Computed values

- CdMgNSc (#160): AM05 (remark: doubtful: it includes the strain energy of another functional's geometry) energy relative to the P2/m order -176.8 meV/atom
- F<sub>6</sub>MoNi (#148): PBEsol+SOC net moment 0.0 μB per atom
- AgF<sub>6</sub>TlV (#216): r2SCAN volume 17 Å³ per atom
- MgGe6 (Cmcm): HSE06 (remark: doubtful: it relaxed to a cell whose proportions differ from the given one's by over 8%) volume 22 Å³ per atom
- Rb3RuH6 (Fm-3m), at 3 GPa: HSEsol net moment 0.1 μB per atom
- CdMgO<sub>4</sub>Zn<sub>2</sub> (#160), under biaxial strain of +1% in the (11-20) plane: LDA hole mass (harmonic mean over directions) 0.542 m_e, energy relative to the unstrained cell 1.548 meV/atom, mean in-plane stress, positive in tension 2.032 GPa
- fcc Ir (Fm-3m), -3% biaxial strain in the (110) plane: HSE06 calculated band gap 0.0 eV [observed: unstrained Ir (Fm-3m): band gap = 0 eV (a metal, no gap)]
- As<sub>4</sub>BGaK<sub>6</sub> (#5): M08-SO calculated smallest direct gap 3.048 eV
- TaMoCo5Pt (P1): r2SCAN calculated band gap 0.0 eV
- AgAl<sub>4</sub>IrSc<sub>2</sub> (#38), under biaxial strain of -1% in the (010) plane: r2SCAN volume 17 Å³ per atom
- Ga<sub>5</sub>N<sub>2</sub>P<sub>3</sub> (#160): PBEsol energy of formation -0.3 eV per atom
- C4H9NO4Se (Pc): HISS calculated smallest direct gap 5.928 eV, hole mass (harmonic mean over directions) 2.488 m_e
- Cu<sub>4</sub>SnZn (#2): r2SCAN density 8.867 g/cm³, mean distance to the nearest neighbour 2.550 Å, lattice constant a 3.323 Å, lattice constant b 4.659 Å, lattice constant c 6.015 Å, mean distance from the Sn site to its 12 nearest neighbours 2.770 Å
- C7H11NO4 (P21), at 1 GPa: rVV10 hole mass (harmonic mean over directions) 3.199 m_e
- Ba<sub>3</sub>IrO<sub>6</sub> (#12), (010) biaxial strain, ε<sub>∥</sub> = +2.4%, ε<sub>⊥</sub> = 0: HSE06 (remark: doubtful: two programs disagree under PBEsol) net moment 0.3 μB per atom
- Al<sub>3</sub>Ga<sub>3</sub>N<sub>7</sub>Sc (#8), uniaxial strain ε = -3% along [010]: r2SCAN hole mass (harmonic mean over directions) 0.941 m_e, energy relative to the unstrained cell 10.03 meV/atom, uniaxial stress, positive in tension -9.363 GPa
- AuO<sub>2</sub>Pt (#10): SevenNet-0 (machine-learned potential) energy of formation -0.2 eV per atom
- Ca<sub>2</sub>Ni<sub>2</sub>O<sub>5</sub> (#123), under biaxial strain of +3.6% in the (110) plane: HSEsol volume 11 Å³ per atom
- Ag<sub>2</sub>LiSbSe<sub>4</sub> (#82): PET-MAD-S 1.6 (machine-learned potential) energy of formation -0.4 eV per atom
- InBAl2N4 (P3m1): PBEsol calculated band gap 1.2 eV
- CuNi<sub>4</sub>Pt<sub>3</sub> (#25): EAM (force field) bulk modulus 195 GPa
- Fe<sub>4</sub>ReV (#216): LDA volume 11 Å³ per atom
- Pb<sub>4</sub>SSe<sub>2</sub>Te (#74), Imma ordered phase, 62% dissimilar pairs: RS-DDH+SOC (remark: doubtful: the k-mesh, or the interpolation on it, may be too coarse) calculated band gap 0.2 eV
- BrF<sub>6</sub>Na (#166): LDA lowest optical phonon at the zone centre (negative if imaginary) -62.49 cm⁻¹